Simulation summary

| compound | symmetry | system | theory | remark | calculated electronic band gap [eV] | measured |
|---|---|---|---|---|---|---|
| orthorhombic ZrCuRbSe3 | Cmcm | - | BEEF-vdW | - | 0.37 | band gap 0.95 eV (diffuse reflectance) |
| orthorhombic silicon diselenide | - | at the r2SCAN+rVV10 geometry | DD-r2SCANH with spin-orbit coupling | - | 3.29 | SiSe2 (phase not stated): band gap 2.4 eV |
| stannite-type CZTSe | - | - | r2SCAN meta-GGA | - | 0.00 | Cu2ZnSnSe4 (kesterite, I-4): band gap 1.0 eV (approximate value) |
| CsYZnSe3 | Cmcm | on the r2SCAN+rVV10 structure | G0W0 from HSE06 | - | 3.99 | band gap 2.41 eV (orthorhombic, single crystal, (010) face) |
| monoclinic barium orthotitanate | - | - | B3LYP | - | 6.04 | - |
| rhombohedral BiKSe2 | R-3m | - | MS2 | - | 1.36 | band gap 1.09 eV (powder, diffuse reflectance) |
| monoclinic Pb2RbCl5 | P21/c | at the r2SCAN+rVV10 geometry | LC-ωPBE | - | 9.44 | band gap 4.83 eV (monoclinic) |
| Ruddlesden–Popper Sr3Ti2O7 | I4/mmm | on the r2SCAN structure | mTASK | - | 2.99 | band gap 3.2 eV (layered perovskite) |
| monoclinic SrLiBO3 | P21/c | - | optB88-vdW | - | 4.56 | SrLiBO3 (P21/c): optical gap 5.81 eV (powder, Gd-doped phosphor study, sol-gel, diffuse reflectance) |
| rhombohedral CdCl2 (cadmium chloride) | R-3m | at the r2SCAN+rVV10 geometry | PBE0 | - | 5.64 | band gap 6.4 eV (single crystal, near-normal-incidence reflectance) |
| perovskite TiYO3 | Pnma | - | PBE0 | - | 2.92 | band gap 1.0 eV (perovskite, Mott insulator) |
| orthorhombic SnGa2GeS6 | Fdd2 | at the r2SCAN+rVV10 geometry | CAM-B3LYP | - | 4.93 | - |
| FeSi2 | Cmce | - | HSE06+D3 | - | 1.75 | band gap 0.85 eV (β, direct, approximate) |
| monoclinic Rb4GeP4S12 | C2/c | at the r2SCAN+rVV10 geometry | B3LYP | - | 3.45 | Rb4GeP4S12 (monoclinic): band gap 3.0 eV |
| rock-salt silver bromide | - | structure relaxed at the r²SCAN level | r2SCANh | - | 2.01 | band gap 2.5 eV (powder, UV-vis diffuse reflectance) |
| chalcopyrite zinc germanium phosphide | I-42d | - | optB86b-vdW | - | 1.16 | band gap 2.05 eV (experimental pseudodirect gap quoted from Landolt-Börnstein) |
| tetragonal TbPO4 (terbium phosphate) | I41/amd | - | r2SCAN0 | 4f levels left out | 9.08 | - |
| monoclinic SrMgF4 (strontium magnesium fluoride) | P21 | structure relaxed at the r²SCAN level | G0W0 from r2SCAN, plus r2SCAN's shift by spin-orbit coupling | - | 11.58 | - |
| cubic Bi12GeO20 | I23 | structure relaxed at the r²SCAN level | G0W0 from PBE | - | 3.62 | band gap 3.2 eV |
| rock-salt holmium nitride | - | - | HSEsol | 4f levels left out | 0.75 | HoN (Fm-3m): smallest direct gap 1.48 eV (film, optical spectroscopy) |
| cubic strontium chloride | - | - | PBE0 | - | 7.30 | band gap 7.5 eV |
| orthorhombic silicon phosphide | - | at the r2SCAN+rVV10 geometry | evGW0 | - | 2.18 | band gap 1.71 eV |
| tetragonal CdMoTeO6 (cadmium telluromolybdate) | P-421m | at the r2SCAN+rVV10 geometry | r2SCANh | - | 4.19 | band gap 3.59 eV (tetragonal) |
| monoclinic SnCdNa2S4 | C2 | at the r2SCAN+rVV10 geometry | DD-r2SCANH with spin-orbit coupling | - | 3.83 | - |